Calculated properties

At the HSE06@PBE level, ordered Si0.5Ge0.5 (Cm, no. 8) shows a computed VBM–CBM gap of 1.0 eV. When Si0.5Ge0.5 (alloy, amorphous) is measured, the optical gap is 1.45 eV (film, hydrogenated a-Si,Ge:H, about 50 at.% Ge, glow discharge, Tauc plot).

At the DFT-r2SCAN level, CoGeNiSi (Pmm2, no. 25) (under biaxial strain of -1% in the (100) plane) shows an average band velocity magnitude at EF of 3.212 10⁵ m/s, a ΔE vs. the undeformed cell of 1.353 meV per atom and a mean in-plane normal stress in the tension-positive convention of -1.592 GPa.

According to DFT-PBEsol, β-trisilicon tetranitride (starting from the P63/m structure) has a structural energy difference relative to the I-43d form of -84.06 meV per atom.

At the DFT-PBE level, NaFeAs (sodium iron arsenide) (P4/nmm, no. 129) shows an a-axis lattice constant of 3.954 Å, a c of 6.981 Å, a mass density of 4.678 g/cm3, a mean nearest-neighbor separation of 2.596 Å, a shortest Na–X distance (X in the first shell) of 3.001 Å and a largest Na–ligand distance in the first coordination shell of 3.196 Å. In the lab, it shows a = 3.949, c = 7.04 Å (anti-PbFCl structure, Na-deficient).

According to GFN1-xTB (tight binding), cubic indium(III) nitride has a cell volume per atom of 17 A^3/atom. Experiment gives InN (P63mc) a volume of 15.39 Å³/atom (diffraction).

At the rev-vdW-DF2 level, BiGe2SbTe5 (R3m, no. 160) ([11-20], [0001] shear strain component = +3%) shows a mean nearest-neighbor separation of 2.967 Å, a shortest Te–X distance (X in the first shell) of 2.837 Å and a largest Te–ligand distance in the first coordination shell of 3.275 Å.

At the SCC-DFTB (tight binding) level, Si (C2/m) (at 10 GPa) (remark: doubtful) shows a N(E) within ~0.4 eV of EF of 0.444 states/eV per atom and an enthalpy relative to the Pm-3m phase of -0.29 meV per atom.

At the DFT-PBE level, C6Cd (P6/mmm, no. 191) (at p = 1.5 GPa) shows an a-axis lattice constant of 4.261 Å, a c of 6.870 Å, a mass density of 2.836 g/cm3, a mean nearest-neighbor separation of 1.746 Å and a volume change of -18.21 %.

According to DFT-PBE, ordered W0.5Mo0.5Te2 (P21/m, no. 11) has a N(E) within ~0.4 eV of EF of 0.332 states/eV per atom.

At the MACE-MPA-0 (machine-learned potential) level, TiCoNiAl (Pmmm) (remark: doubtful: it relaxed to a cell whose proportions differ from the given one's by over 8%; without LO-TO splitting) shows a highest-frequency Γ mode without LO–TO splitting of 332 cm^-1.

At the DFT-PBE level, BiMg2Rb2Sb (P4mm, no. 99) (remark: doubtful) shows a mean electronic dielectric constant ε∞ of 9.327.

At the PET-OMat-S (machine-learned potential) level, CoCu3 (P63/mmc) shows a cell volume per atom of 12 A^3/atom.

At the DFT-PBEsol level, hexagonal lanthanum(III) oxide (P-3m1, no. 164) (remark: doubtful) shows a me* of 1.28 m_e.

According to PET-MAD-S 1.6 (machine-learned potential), InPt6Sb (P4/mmm, no. 123) has a lowest zone-center optical phonon frequency (negative if imaginary) of 61.21 cm^-1.

According to DFT-PBE, As2BiO10Ta (Pm, no. 6) has a formation energy from the elements of -1.3 eV per atom.

At the SevenNet-l3i5 (machine-learned potential) level, HfMoSi (Pnma, no. 62) (under biaxial strain of +1.5% in the (001) plane) shows a ΔE vs. the undeformed cell of 4.919 meV per atom and a mean in-plane normal stress in the tension-positive convention of 3.033 GPa.

According to PET-OMAD-S (machine-learned potential), SrC2N2S2 (C2/c) (-1% biaxial strain in the (001) plane) has a ΔE vs. the undeformed cell of 0.883 meV per atom and a mean in-plane normal stress in the tension-positive convention of -0.671 GPa.

At the GFN1-xTB (tight binding) level, ordered AlAs0.75Sb0.25 (Pmm2, no. 25) (constrained to the Ga4As3Sb lattice) shows a shear modulus (VRH average) of 23.46 GPa, an E_Hill of 57.71 GPa, a Poisson's ratio from the Hill-averaged bulk and shear moduli of 0.230, a polycrystalline longitudinal elastic wave velocity vl of 4.235 km/s, a transverse sound velocity vt of the polycrystalline aggregate of 2.507 km/s and an elastic-constant Debye temperature TD of 281.7 K.

According to DFT-r2SCAN, IrNi3Si4 (Cc, no. 9) (ε_[001] = +0.8%, uniaxial) has a cell volume per atom of 13 A^3/atom.

According to GFN1-xTB (tight binding), CGe8Sn3 (Pm, no. 6) has a lowest zone-center optical phonon frequency (negative if imaginary) of 30.61 cm^-1.

According to PET-MAD-S 1.6 (machine-learned potential), AsIn2N (P-4m2, no. 115) has a cell volume per atom of 21 A^3/atom.

According to PET-MAD-S 1.6 (machine-learned potential), In2LuSi (P4/mmm, no. 123) has a lowest zone-center optical phonon frequency (negative if imaginary) of -76.98 cm^-1.

At the DFT (LDA) level, Be2Ga2TaV (P-6m2, no. 187) shows a N(E) within ~0.2 eV of EF of 0.615 states/eV per atom.

According to RPBE, CoCu (P-6m2) (+2% uniaxial strain along [11-20], other dimensions held) has a net spin moment of 0.8 Bohr magnetons per atom.

According to DFT-PBEsol, gamma-lithium orthothiophosphate has a direction-averaged hole mass mh (harmonic mean) of 1.385 m_e.

At the MACE-MPA-0 (machine-learned potential) level, ordered In0.5Al1.5O3 (R3, no. 146) (remark: without LO-TO splitting) shows a highest-frequency Γ mode without LO–TO splitting of 692 cm^-1.

According to DFT-PBEsol, L12 NbRu3 (at p = 7.5 GPa) has a N(E) within ~0.2 eV of EF of 1.050 states/eV per atom and an average band velocity magnitude at EF of 5.139 10⁵ m/s.

At the PBE+D3(BJ) level, wurtzite indium(III) phosphide (under biaxial strain of -1% in the (0001) plane) shows a ΔE vs. the undeformed cell of 2.221 meV per atom and a mean in-plane normal stress in the tension-positive convention of -1.389 GPa.

At the DFT-PBE level, a two-dimensional structure of Sb2S3 (antimony(III) sulfide) shows a mean nearest-neighbor separation of 2.518 Å, a thickness between the outermost atoms of 6.655 Å, an a-axis lattice constant of 3.858 Å, a lattice parameter b of 9.328 Å and a mean first-shell distance at the S site of 2.822 Å.

According to DFT-PBEsol, F3HgNi (Pm-3m, no. 221) (AFM stacking of FM (001) layers) has a cell volume per atom of 13 A^3/atom.

At the DFT-PBE level, C3Si3Sn2 (R3m, no. 160) shows a formation energy from the elements of 0.4 eV per atom.

According to DFT-PBEsol, Hg9KNi2 (P6/mmm, no. 191) has a N(E) within ~0.4 eV of EF of 0.469 states/eV per atom.